Computed values

Formula & Symmetry & Case & Method & Result & experiment \\
\hline
Ga4AlPSb4 & Cm, #8 & - & PBE & lattice constant a 14.23 Å; lattice constant b 4.306 Å; lattice constant c 10.52 Å & - \\
PtNiAlAs & Pmn21 & - & PBE & lattice constant a 3.703 Å; lattice constant b 5.554 Å; lattice constant c 5.914 Å; density 9.713 g/cm³; mean distance to the nearest neighbour 2.464 Å; shortest distance between two atoms 2.441 Å & - \\
GeSiO4 & Cmmm, #65 & under -1.5% of biaxial strain in the (001) plane ({001} on the underlying tetragonal axes) & PBEsol & lattice constant a 5.971 Å; lattice constant b 6.037 Å; lattice constant c 2.807 Å & - \\
In3GaP2As2 & P-4m2, #115 & - & PBE & lattice constant a 4.208 Å; lattice constant c 11.92 Å & - \\
TaNb2N3 & P-6m2, #187 & oxygen-on-nitrogen substitution (next to 6 Nb), 16.7% O & r²SCAN & lattice constant a 2.940 Å; lattice constant c 8.733 Å; mean distance from the doped site to its 6 nearest neighbours 2.290 Å; change in volume per atom 0.602 % & - \\
Hf4Co7Ge6 & Im-3m, #229 & zinc-on-cobalt substitution (6-fold site), 1 in 14 & PBEsol & lattice constant a 7.788 Å; mean distance from the doped site to its 6 nearest neighbours 2.559 Å; change in volume per atom 1.960 % & - \\
InAl3C3 & P-6m2 & As substituting for C (4-fold site), 1 in 12 & PBEsol & lattice constant a 3.441 Å; lattice constant c 9.623 Å; mean distance from the doped site to its 4 nearest neighbours 2.396 Å; change in volume per atom 4.268 % & - \\
Mo2Fe & Fmmm, #69 & - & PBE & lattice constant a 3.147 Å; lattice constant b 4.274 Å; lattice constant c 12.87 Å; density 9.508 g/cm³; mean distance to the nearest neighbour 2.604 Å; shortest distance between two atoms 2.604 Å & - \\
MoPt2 & Immm, #71 & - & r²SCAN & lattice constant a 2.760 Å; lattice constant b 3.961 Å; lattice constant c 8.315 Å & a = 2.748, b = 3.915, c = 8.238 Å (diffraction, on the paper's own axes) \\
MgCdZn3Se5 & Imm2, #44 & - & r²SCAN & lattice constant a 4.096 Å; lattice constant b 4.097 Å; lattice constant c 29.28 Å; density 4.919 g/cm³; mean distance to the nearest neighbour 2.493 Å; shortest distance between two atoms 2.464 Å & - \\
TaNb4N5 & Amm2, #38 & carbon-on-nitrogen substitution (site 3 of 5), 20% C & r²SCAN & lattice constant a 2.871 Å; lattice constant b 2.973 Å; lattice constant c 25.70 Å; mean distance from the doped site to its 6 nearest neighbours 2.237 Å; change in volume per atom 1.073 % & - \\
In3AlN3Sb & Pmm2, #25 & - & PBEsol & lattice constant a 3.646 Å; lattice constant b 7.272 Å; lattice constant c 5.380 Å & - \\